Calculated properties

## orthorhombic CuFeNiCo in Pmn21, No. 31, superlattice with a 2 + 2 repeat
DFT (PBEsol) results
average volume per atom: 10.8 Å³ per atom

## ScZr3P2 in I4mm
DFT (r2SCAN) results
average volume per atom: 18.5 Å³ per atom

## hexagonal AgAl in P-6m2, No. 187, superlattice with a 1 + 1 repeat
PET-MAD-S 1.6 (machine-learned potential) results
average volume per atom: 16.5 Å³ per atom
experiment: AgAl (R-3m): volume = 17.18 Å³/atom (diffraction)

## La2Cu2Zn4SiGe in Pmm2, 1 + 1 superlattice
DFT (r2SCAN) results
average volume per atom: 18.4 Å³ per atom

## trigonal CV2 in P-3m1, No. 164
AM05 results
average volume per atom: 10.6 Å³ per atom
experiment: CV2 (Pbcn): volume = 10.99 Å³/atom (diffraction)

## ZrCrV4C2 in C2/m, 2 + 2 superlattice
DFT (PBEsol) results
average volume per atom: 11.4 Å³ per atom

## cubic InBr in Fm-3m, No. 225
AFQMC results
average volume per atom: 36.9 Å³ per atom
experiment: InBr (Cmcm): volume = 32.67 Å³/atom (diffraction)

## TaNbCo8Cu2 in P-4m2, 2 + 2 superlattice
DFT (PBEsol) results
average volume per atom: 11.5 Å³ per atom

## trigonal CdAgNaS2 in P3m1, No. 156
PET-OMAD-S (machine-learned potential) results
average volume per atom: 21.2 Å³ per atom

## Ag2B in P63/mmc
vdW-DF3-opt1 results
average volume per atom: 13.9 Å³ per atom

## TiIrRh in P2/m, 1 + 1 superlattice
MACE-MPA-0 (machine-learned potential) results
average volume per atom: 14.6 Å³ per atom

## KAgBr2 in Pmmn, 2 + 2 superlattice
PET-OMat-S+D3(BJ) (machine-learned potential) results
average volume per atom: 28.9 Å³ per atom

## monoclinic Pt2Ni2Ti in P2/c, No. 13, superlattice with a 2 + 2 repeat
EAM (force field) results
average volume per atom: 13.6 Å³ per atom

## MoWPt4Co2 in C2/m, 2 + 2 superlattice
SevenNet-l3i5 (machine-learned potential) results
average volume per atom: 14.4 Å³ per atom

## orthorhombic In4TeS in Amm2, No. 38
DFT (r2SCAN) results
average volume per atom: 28.2 Å³ per atom

## trigonal MnS2 in P-3m1, No. 164
r2SCAN+rVV10 results
average volume per atom: 18.3 Å³ per atom
experiment: MnS2 (Pa-3): volume = 18.76 Å³/atom (diffraction)

## orthorhombic CdZnLa2Si2 in Imm2, No. 44, superlattice with a 1 + 1 repeat
DFT (r2SCAN) results
average volume per atom: 23.8 Å³ per atom

## tetragonal Ga2TiCd in P4/mmm, No. 123
MACE-MPA-0 (machine-learned potential) results
average volume per atom: 16.9 Å³ per atom

## hexagonal Al2HgAgO4 in P-6m2, No. 187
SevenNet-l3i5 (machine-learned potential) results
average volume per atom: 12.0 Å³ per atom

## Mg2GeSiN4 in I-4
PET-OMat-S (machine-learned potential) results
average volume per atom: 11.4 Å³ per atom

## orthorhombic WNbC2 in Pmc21, No. 26, superlattice with a 4 + 4 repeat
DFT (r2SCAN) results
average volume per atom: 11.0 Å³ per atom

## tetragonal RuCo2Cr in I-4m2, No. 119
DFT (PBEsol) results
average volume per atom: 11.1 Å³ per atom

## hexagonal SnNi3 in P63/mmc, No. 194
DFT (PBEsol) results
average volume per atom: 12.4 Å³ per atom
experiment: volume = 12.89 Å³/atom (diffraction)

## monoclinic Co2SiGe in C2/m, No. 12, superlattice with a 2 + 2 repeat
hybrid DFT (HSE06) results
average volume per atom: 11.9 Å³ per atom